rhombohedral ruthenium nickel fluoride (RuNiF6) in R-3
functional: r2SCAN
density of states within about 0.2 eV of the Fermi level: 0.632 states/eV per atom
spin polarisation near the Fermi level: -100 %
largest spin moment on one atom: 1.758 μB

tetragonal scandium iron aluminum carbide (Sc2FeAlC) in P4/mmm, pressure: 3 GPa
functional: r2SCAN+rVV10
density of states within about 0.2 eV of the Fermi level: 0.480 states/eV per atom

orthorhombic titanium molybdenum tantalum silicide (TiMo2TaSi4) in Pmm2
functional: vdW-DF3-opt1
remark: doubtful
density of states within about 0.2 eV of the Fermi level: 0.449 states/eV per atom

Fe4PtPd2Ni3 in P4mm
functional: PBEsol
density of states within about 0.2 eV of the Fermi level: 0.845 states/eV per atom
spin polarisation near the Fermi level: -46.74 %
shear modulus (Hill average): 92.25 GPa
Young's modulus (Hill average): 242.0 GPa
elastic constant C11: 390.3 GPa
elastic constant C12: 90.12 GPa

rhombohedral intermetallic Ru2RhAl4 in R-3m
functional: PBEsol
density of states within about 0.2 eV of the Fermi level: 0.412 states/eV per atom
shear modulus (Hill average): 67.04 GPa
Young's modulus (Hill average): 178.0 GPa
elastic constant C11: 288.7 GPa
elastic constant C12: 124.5 GPa
elastic constant C13: 108.4 GPa

TaCoPtAl5 in Pmm2
functional: r2SCAN+rVV10
density of states within about 0.2 eV of the Fermi level: 0.384 states/eV per atom

orthorhombic ordered Ta1.5Nb0.5WAg in Pmm2, pressure: 12 GPa
functional: r2SCAN+SOC
density of states within about 0.2 eV of the Fermi level: 0.763 states/eV per atom

hexagonal Ti4AuAsO2 in P-6m2
functional: revTPSS
density of states within about 0.2 eV of the Fermi level: 0.463 states/eV per atom

L12 Fe3Ga in Pm-3m, under uniaxial strain of -0.75% in the [111] direction
functional: PBEsol
density of states within about 0.2 eV of the Fermi level: 0.563 states/eV per atom
mean Fermi velocity: 2.661 10⁵ m/s
spin polarisation near the Fermi level: -2.90 %
largest spin moment on one atom: 2.300 μB
energy relative to the unstrained cell: 0.761 meV/atom
uniaxial stress, positive in tension: -2.470 GPa
expt.: unstrained Fe3Ga (Fm-3m): ordered moment = 1.7 μB (for Fe)

monoclinic intermetallic Mg2Ir2Ga3 in C2/m, -1.2% biaxial strain parallel to (001)
functional: PBEsol
density of states within about 0.2 eV of the Fermi level: 0.361 states/eV per atom
mean in-plane stress, positive in tension: -1.727 GPa

AgAu3Ge in C2/c
functional: r2SCAN
density of states within about 0.2 eV of the Fermi level: 0.272 states/eV per atom

V3Mn4Ge in R-3m
functional: r2SCAN
remark: doubtful
density of states within about 0.2 eV of the Fermi level: 0.321 states/eV per atom
spin polarisation near the Fermi level: 27.93 %
largest spin moment on one atom: 3.130 μB

monoclinic intermetallic Zr7Mn2 in C2/m
functional: PBEsol
density of states within about 0.2 eV of the Fermi level: 0.945 states/eV per atom

orthorhombic intermetallic PdNi2CuIn2 in Cmmm
functional: vdW-DF-C09
density of states within about 0.2 eV of the Fermi level: 0.687 states/eV per atom

trigonal lanthanum titanium platinum germanide (LaTiPt2Ge2) in P-3m1
functional: LDA (VWN)
density of states within about 0.2 eV of the Fermi level: 0.657 states/eV per atom

hexagonal intermetallic MoRuAl in P-6m2
functional: r2SCAN+rVV10
density of states within about 0.2 eV of the Fermi level: 0.627 states/eV per atom
mean Fermi velocity: 5.085 10⁵ m/s

tetragonal intermetallic ScAuIn5 in P4/mmm, under uniaxial strain of -1% in the [001] direction
functional: PBEsol
density of states within about 0.2 eV of the Fermi level: 0.432 states/eV per atom
energy relative to the unstrained cell: 0.416 meV/atom
uniaxial stress, positive in tension: -0.622 GPa

tetragonal intermetallic Fe2CoPt in I4/mmm
functional: PBEsol
density of states within about 0.2 eV of the Fermi level: 1.065 states/eV per atom
mean Fermi velocity: 3.096 10⁵ m/s
spin polarisation near the Fermi level: -36.87 %
largest spin moment on one atom: 2.631 μB
orbital moment of the most magnetic element: 0.069 μB

Zr4TaN4 in I4/m, +3% biaxial strain in the (001) plane
functional: LAK
density of states within about 0.2 eV of the Fermi level: 0.325 states/eV per atom

tetragonal titanium niobium silicide (TiNb2Si2) in P4/mbm
functional: PBEsol
density of states within about 0.2 eV of the Fermi level: 0.283 states/eV per atom

cubic barium bismuthate in Pm-3m, pressure: 8 GPa
functional: mBEEF
density of states within about 0.2 eV of the Fermi level: 0.144 states/eV per atom

tetragonal yttrium bismuth sulfide (Y4BiS3) in I4/mmm
functional: LDA
density of states within about 0.2 eV of the Fermi level: 0.399 states/eV per atom

rutile-type tantalum dioxide
functional: HSE06
density of states within about 0.2 eV of the Fermi level: 0.255 states/eV per atom

trigonal intermetallic CrPtGa in P3m1
functional: PBEsol
remark: doubtful
density of states within about 0.2 eV of the Fermi level: 0.629 states/eV per atom
spin polarisation near the Fermi level: -10.43 %
largest spin moment on one atom: 2.740 μB